{"compound": "MgCdZn2O4", "space_group": "Pm", "method": "SevenNet-l3i5 (machine-learned potential)", "Voigt–Reuss–Hill shear modulus [GPa]": 33.88, "E_Hill [GPa]": 92.61}
{"compound": "GaPO4", "space_group": "C2221", "system": "(110) surface, 9.9 Å film", "method": "HSE06@PBE", "calculated band gap [eV]": 5.81, "experiment": "bulk GaPO4 (P3121): band gap 7.1 eV"}
{"compound": "MgHgZn2S4", "space_group": "P3m1", "system": "(11-20)-oriented surface, 9.8 Å film", "method": "DFT-PBEsol", "ionization potential [eV]": 5.94}
{"compound": "SnSi3", "space_group": "P3m1", "method": "PW91", "remark": "doubtful: it includes the strain energy of another functional's geometry", "formation energy per atom [eV/atom]": 0.17}
{"compound": "WMo3Se2Te6", "space_group": "Pm", "method": "r2SCAN+rVV10", "formation energy per atom [eV/atom]": -0.35}
{"compound": "GeSiO4", "space_group": "C2221", "system": "(110)-oriented surface, 5.1 Å film", "method": "DFT (LDA)", "calculated band gap [eV]": 4.13}
{"compound": "Ti2HfCN2", "space_group": "I4/mmm", "method": "DFT-PBE", "remark": "doubtful: it includes the strain energy of another functional's geometry", "formation energy per atom [eV/atom]": -1.52}
{"compound": "FeB-type HfSi", "space_group": "Pnma", "system": "neutral Hf self-interstitial, 32-atom cell, Hf-rich", "method": "SevenNet-l3i5 (machine-learned potential)", "defect formation enthalpy ΔH_f [eV]": 6.01}
{"compound": "Ti2PBr", "space_group": "P-6m2", "system": "(11-20) surface, 8.4 Å film", "method": "vdW-DF2", "density of states within about 0.2 eV of the Fermi energy [states/eV per atom]": 0.796}
{"compound": "cubic TaC", "system": "(110)-oriented surface, 11.0 Å film", "method": "DFT-PBEsol", "density of states within about 0.2 eV of the Fermi energy [states/eV per atom]": 0.366}
{"compound": "diamond-cubic Ge", "space_group": "Fd-3m", "method": "DFT-r2SCAN", "calculated band gap [eV]": 0.34}
{"compound": "YAg4In", "space_group": "F-43m", "method": "DFT-PBE", "density of states within about 0.4 eV of the Fermi energy [states/eV per atom]": 0.140}
{"compound": "H2NiSO5", "space_group": "C2/c", "method": "MACE-MPA-0 (machine-learned potential)", "volume per atom [Å^3/atom]": 9.8, "experiment": "volume 9.52 Å³/atom (273 K, diffraction)"}
{"compound": "AgCuAl2", "space_group": "P-6m2", "system": "In substituting for Ag, 11.1% In", "method": "DFT-r2SCAN", "density of states within about 0.4 eV of the Fermi energy [states/eV per atom]": 0.302}
{"compound": "Ga2TeSe", "space_group": "P-3m1", "system": "sheet, 1 layer", "method": "DFT (LDA)", "calculated minimum direct band gap [eV]": 1.126, "experiment": "GaTe0.5Se0.5 (alloy, monoclinic, C2/m): band gap 1.8 eV (nanostructure, photoluminescence)"}
{"compound": "Fe2CoNiB2", "space_group": "Fmm2", "system": "(110) surface, 5.3 Å film", "method": "DFT-PBEsol", "net spin moment [μB/atom]": 0.92}
{"compound": "LiGaS2", "space_group": "R3m", "system": "neutral Ga self-interstitial, 28-atom cell, from the pure elements", "method": "PBE+D3", "remark": "doubtful: it includes the strain energy of another functional's geometry", "defect formation enthalpy ΔH_f [eV]": 1.16}
{"compound": "NbWS2Se2", "space_group": "P-6m2", "system": "Cl substituting for Se, 12.5% Cl", "method": "rev-vdW-DF2", "unit cell dimension a [Å]": 3.287, "c-axis length [Å]": 12.66, "average bond length at the dopant site (3 nearest neighbors) [Å]": 2.540, "atomic volume change ΔΩ/Ω_0 [%]": -0.634}
{"compound": "CrO3", "space_group": "Ama2", "system": "Mo substituting for Cr, 1 in 8", "method": "DFT (LDA)", "calculated largest energy gap near the Fermi level [eV]": 1.864, "calculated occupied-unoccupied gap [eV]": 1.864, "experiment": "undoped CrO3 (Ama2): optical gap 2.0 eV"}
{"compound": "orthorhombic PtSi", "system": "(100)-oriented surface, 5.6 Å film", "method": "DFT-PBEsol", "E_vac − E_F [eV]": 5.13, "experiment": "PtSi (Pnma): work function 5.4 eV (300 K)"}
{"compound": "cubic SrF2", "space_group": "Fm-3m", "system": "(111)-oriented surface, 6.6 Å film", "method": "DFT (LDA)", "remark": "doubtful: it includes the strain energy of another functional's geometry", "surface energy σ [J m-2]": 0.52, "experiment": "surface energy 0.42 J/m² (single crystal, (111) face, cleavage)"}
{"compound": "RuRh", "space_group": "R-3m", "system": "neutral O interstitial, 32-atom cell", "method": "DFT-PBEsol", "density of states within about 0.4 eV of the Fermi energy [states/eV per atom]": 1.083}
{"compound": "MnFe2Co2", "space_group": "Imm2", "system": "Ir substituting for Co (next to 3 Co, 5 Fe and 4 Mn), 1 in 14", "method": "DFT-PBEsol", "remark": "doubtful", "energy of substitution [eV]": -0.28}
{"compound": "In3Ga3SbAs5", "space_group": "Cm", "method": "PET-MAD-S 1.6 (machine-learned potential)", "bulk modulus [GPa]": 55}
{"compound": "CaPb3", "space_group": "Pm-3m", "method": "PET-OMAD-S (machine-learned potential)", "volume per atom [Å^3/atom]": 28.7, "experiment": "volume 29.25 Å³/atom (diffraction)"}
{"compound": "InS", "space_group": "R3m", "system": "two-dimensional crystal, 4 layers", "method": "r2SCAN+D4", "remark": "doubtful", "conduction band minimum below the vacuum level [eV]": 4.75}
{"compound": "karrooite (MgTi2O5)", "space_group": "Cmcm", "system": "(001) surface, 15.2 Å film", "method": "DFT-PBEsol", "calculated minimum direct band gap [eV]": 2.511, "experiment": "bulk MgTi2O5 (Cmcm): band gap 3.6 eV (298 K)"}
{"compound": "NaYS2", "space_group": "R-3m", "system": "neutral antisite Na on the Y sublattice, 28-atom cell", "method": "RPBE", "remark": "doubtful: the moment doesn't fit the electron count, so bands are partly filled on this k-mesh", "total spin magnetic moment of the cell [μ_B]": 0.778, "maximum local spin moment [μ_B]": 0.070}
{"compound": "pyrite-type PdSb2", "system": "(111)-oriented surface, 3.7 Å film", "method": "DFT-PBE", "remark": "doubtful: it includes the strain energy of another functional's geometry", "surface energy σ [J m-2]": 0.36}
{"compound": "InGaAl2O6", "space_group": "R3", "system": "neutral O vacancy (3-fold site), 40-atom cell, from the pure elements", "method": "DFT-r2SCAN", "remark": "doubtful: it includes the strain energy of another functional's geometry", "defect formation enthalpy ΔH_f [eV]": 5.65}
{"compound": "TiNbO4", "space_group": "Cmmm", "system": "(010)-oriented surface, 10.2 Å film", "method": "DFT-PBE", "E_vac − E_F [eV]": 4.26}
{"compound": "In2GaP3", "space_group": "Imm2", "system": "(100)-oriented surface, 4.0 Å film", "method": "HSE06@PBE", "calculated minimum direct band gap [eV]": 2.563}